First-principles data

* cubic Ga₃CdLiAs₄ (211) (No. 215): r²SCAN+rVV10 surface energy γ 0.86 J m-2
* cubic VCu₃Te₄ (No. 215), temperature: 600, bands: hse06, carriers: holes, doping: 19: r²SCAN's bands fitted to HSE06's (with spin-orbit coupling) SOC-included HSE06 gap of the input bands 1.14 eV
* tetragonal GaZn₄Cu₃Ni₂ (No. 123): DFT-r2SCAN calculated band gap 0.00 eV
* Mg4Ta2WO12 (R-3): DFT-HSE06 calculated smallest direct gap 4.67 eV, calculated band gap including spin-orbit coupling 4.42 eV
* galenobismutite (Bi₂PbS₄), wavelength: 193: HSE06 with independent particles HSE06 absorption coefficient at 193 nm 146.20 per μm, ion-clamped IPA dielectric constant computed on HSE06 bands 10.77
* hexagonal MoWS₄ (No. 187): r²SCAN+rVV10 B0 56 GPa
* rhombohedral In₃MgSb₃Te (No. 160), start: r²SCAN, carriers: electrons: G0W0@r²SCAN smallest principal electron effective mass (G₀W₀) 0.08 m₀, electron effective mass m* from one-shot GW along the axis of largest mass 0.10 m₀, assured electron DOS mass mde from one-shot GW 0.08 m₀, G0W0 Fermi surface complexity factor for electrons 0.9, assured n-type complexity factor calculated with G0W0 0.9
* orthorhombic PbSrO₃ (No. 62): DFT-r2SCAN mass density 7.70 g/cm3, formation energy with respect to competing phases -21 meV per atom, atomization energy per atom 4.53 eV atom⁻¹ [measured: density 7.79 g/cm³ (orthorhombic distorted perovskite)]
* orthorhombic InBr (No. 63): DFT-r2SCAN mean atomic volume 32.5 Å3/atom [measured: volume 32.67 Å³/atom (diffraction)]
* monoclinic ZnAg₂SiO₄ (No. 14): r²SCAN, averaged at 300 K, over all directions direction-averaged hole mass 2.60 m₀
* WC-type MoN: r²SCAN+rVV10 B0 378 GPa [measured: MoN (P63mc): bulk modulus 345 GPa (powder, synchrotron X-ray diffraction in a diamond anvil cell)]
* trigonal Pd₂HgSe₃ (No. 164), spin-orbit: if heavy: Eliashberg theory (on r²SCAN's linear response, with PBEsol's spin-orbit correction) superconducting Tc within the isotropic approximation to Eliashberg theory 0.0 K, anisotropic Migdal–Eliashberg critical temperature Tc (r²SCAN, SOC-corrected where applicable) 0.0 K, electron-phonon coupling parameter λel-ph 0.23, logarithmic moment ω_log of the Eliashberg spectral function at the r2SCAN level, after any spin-orbit correction 9.7 meV, Sommerfeld constant from r2SCAN with any spin-orbit coupling correction included 2.57 mJ/(mol K²), λ⟨ω²⟩ (r2SCAN, with any SOC correction) 42 meV²
* orthorhombic BOF (011) (No. 62): DFT-r2SCAN ionisation energy 9.33 eV
* Tl2ZnSiSe4 (I-42m), (110) surface: DFT-r2SCAN (remark: may be polar) surface energy γ 0.54 J m-2
* orthorhombic ZnCdHg₂S₄ (No. 31): DFT-HSE06 calculated band gap 1.47 eV
* LuScTe2 (P-3m1): G0W0@r²SCAN inelastic lifetime τ of 2 eV electrons in the G0W0 approximation 2.1 fs, electron inelastic mean free path λ at 2 eV in the G0W0 approximation 0.8 nm, electron inelastic mean free path λ at 5 eV in the G0W0 approximation 0.5 nm